Calculated properties

GGA-PBEsol predicts that the (11-20) surface of Ni-Cu compound NiCu (P-6m2) (7.4 Å thin film) (remark: doubtful) has a spin polarization ratio near the Fermi energy of -57.80 % and a maximum atom-resolved spin moment of 0.537 μ_B.

GGA-PBE gives the (110) surface of Mn-Co compound MnCo3 (Pmmm) (6.1 Å thin film) a spin polarization ratio near the Fermi energy of -37.59 % and a maximum atom-resolved spin moment of 3.635 μ_B.

GGA-PBE gives the point defect v_V⁰ (site 1 of 2) in VSiC2 (P3m1) (calculated in a cell of 32 atoms) a spin polarization ratio near the Fermi energy of 11.59 %, a total spin magnetic moment of the cell of 0.807 μ_B and a maximum atom-resolved spin moment of 0.163 μ_B.

GGA-PBEsol gives the point defect As_Si in Mn4Si3Ge (R3) (dopant: As, 8.33%) (remark: doubtful: the average over energy may be far from the value at the Fermi level itself, and can even change the other way) a spin polarization ratio near the Fermi energy of -21.57 %.

GGA-PBEsol predicts that the point defect P_B (10-fold site) in Fe2Ni2B3 (iron nickel boride) (C2/c) (dopant: P, 16.7%) has a spin polarization ratio near the Fermi energy of -18.95 %, a total spin magnetic moment of the cell of 3.001 μ_B and a maximum atom-resolved spin moment of 1.338 μ_B.

GGA-PBEsol gives CeRuPO (P4/nmm) a spin polarization ratio near the Fermi energy of 58.67 % and a maximum atom-resolved spin moment of 0.483 μ_B.

GGA-PBE predicts that a (001)-oriented film of HfTa2Si6 (hafnium tantalum silicide) (~13 Å thick ({0001} of the parent hexagonal lattice), outermost Si replaced by V) has a spin polarization ratio near the Fermi energy of -12.54 % and a maximum atom-resolved spin moment of 0.741 μ_B.

DFT-LDA predicts that the L10 iron platinum(110) surface (P4/mmm) (7.6 Å thin film) (remark: doubtful) has a spin polarization ratio near the Fermi energy of -46.22 %.

GGA-PBEsol predicts that tetrataenite (FeNi) has a spin polarization ratio near the Fermi energy of -37.17 % and a maximum atom-resolved spin moment of 2.625 μ_B. In the lab, FeNi (alloy, Fm-3m) shows an ordered moment of 2.6 μB (for Fe, neutron diffuse scattering).

GGA-PBE predicts that a (111)-oriented film of gold (Au) (t ≈ 9 Å, outermost Au atoms replaced with Fe) has a spin polarization ratio near the Fermi energy of -53.75 % and a maximum atom-resolved spin moment of 3.181 μ_B.

GGA-PBE predicts that the (010) surface of HfVO4 (Cmmm) (13.3 Å film) (remark: doubtful) has a spin polarization ratio near the Fermi energy of 100 %.

rev-vdW-DF2 gives Fe substituting for Mo in TaMoTe4 (P-6m2) (1 in 4) a spin polarization ratio near the Fermi energy of 9.45 %, a total spin magnetic moment of the cell of 1.357 μ_B and a maximum atom-resolved spin moment of 1.612 μ_B.

DFT-LDA gives the (100) surface of Sm-Pd-Ga compound SmPd2Ga2 (I4/mmm) (4.1 Å thin film) a spin polarization ratio near the Fermi energy of 80.88 % and a maximum atom-resolved spin moment of 5.552 μ_B.

GGA-PBE gives the (11-20) surface of Co-Cu compound CoCu (P-6m2) (4.9 Å thin film) (remark: doubtful) a spin polarization ratio near the Fermi energy of -68.35 %.

r²SCAN predicts that the (111) surface of L12 Ni3Fe (Pm-3m) (8.1 Å film) (remark: doubtful) has a spin polarization ratio near the Fermi energy of -53.39 %.

GGA-PBEsol predicts that the (100) surface of Co-Ag-Ir compound CoAgIr (Imm2) (4.0 Å thin film) (remark: doubtful) has a spin polarization ratio near the Fermi energy of -54.85 %.

GGA-PBEsol predicts that LiFe6Ge4 (R-3m) (remark: doubtful) has a spin polarization ratio near the Fermi energy of -38.20 %.

DFT-LDA gives a neutral Cs vacancy in CsFeSe2 (Immm) (32-atom cell) (remark: doubtful: the average over energy may be far from the value at the Fermi level itself, and can even change the other way) a spin polarization ratio near the Fermi energy of 25.19 %.

GGA-PBEsol predicts that the (110) surface of FeCoO2 (iron cobalt oxide) (P4/mmm) (4.2 Å thin film) (remark: not the ground state) has a spin polarization ratio near the Fermi energy of -80.10 % and a maximum atom-resolved spin moment of 3.622 μ_B.

GGA-PBE gives the point defect H_i⁰ in Sr3VRuO7 (strontium vanadium ruthenium oxide) (I4mm) (calculated in a cell of 24 atoms) a spin polarization ratio near the Fermi energy of -3.93 %.

GGA-PBEsol gives Co substituting for Au in Ni7Au (Fm-3m) (1 in 4) (remark: doubtful) a spin polarization ratio near the Fermi energy of -62.06 % and a total spin magnetic moment of the cell of 17.75 μ_B.

GGA-PBEsol gives the (110) surface of Ti-V-Fe compound TiVFe2 (P4/mmm) (4.1 Å thin film) (remark: doubtful) a spin polarization ratio near the Fermi energy of -18.74 % and a maximum atom-resolved spin moment of 0.593 μ_B.

GGA-PBEsol gives the (001) surface of Cu2MnSn (Cmcm) (8.6 Å film) (remark: doubtful) a spin polarization ratio near the Fermi energy of -15.93 %.

GGA-PBE gives the (100) surface of iron dichloride (FeCl2) (P42/mnm) (11.9 Å thin film) (remark: not the ground state) a spin polarization ratio near the Fermi energy of -100 % and a maximum atom-resolved spin moment of 3.421 μ_B.

PW91 predicts that the L12 MnPt3(111) surface (Pm-3m) (8.9 Å thin film) has a spin polarization ratio near the Fermi energy of -2.31 % and a maximum atom-resolved spin moment of 4.059 μ_B.

GGA-PBE gives the point defect V_Se⁰ (site 2 of 4) in AgFeGa4Se8 (silver iron gallium selenide) (C2) (calculated in a cell of 28 atoms) a spin polarization ratio near the Fermi energy of -70.62 %, a total spin magnetic moment of the cell of 8 μ_B and a maximum atom-resolved spin moment of 3.113 μ_B.

GGA-PBEsol gives a (001)-oriented film of elemental iron (Fe) (t ≈ 8 Å, outermost Fe atoms replaced with Ni) (remark: doubtful) a spin polarization ratio near the Fermi energy of -28.92 %.

GGA-PBE gives the (11-20) surface of iron palladium (FePd) (R-3m) (5.4 Å thin film) (remark: doubtful) a spin polarization ratio near the Fermi energy of -67.31 %.

GGA-PBE predicts that FeCoP (iron cobalt phosphide) (Pnma) has a spin polarization ratio near the Fermi energy of -42.21 % and a maximum atom-resolved spin moment of 1.608 μ_B.

DFT-LDA predicts that Cr5Te8 (chromium telluride) (C2/m) has a spin polarization ratio near the Fermi energy of 14.67 % and a maximum atom-resolved spin moment of 2.605 μ_B.

GGA-PBE gives a (100)-oriented film of Na-Au compound Na2Au3 (t ≈ 7 Å, outermost Au atoms replaced with Ni) a spin polarization ratio near the Fermi energy of -82.22 % and a maximum atom-resolved spin moment of 0.755 μ_B.

GGA-PBE predicts that the Rh-Cu compound RhCu (P-6m2) (remark: doubtful) has a spin polarization ratio near the Fermi energy of -30.46 % and a maximum atom-resolved spin moment of 0.443 μ_B.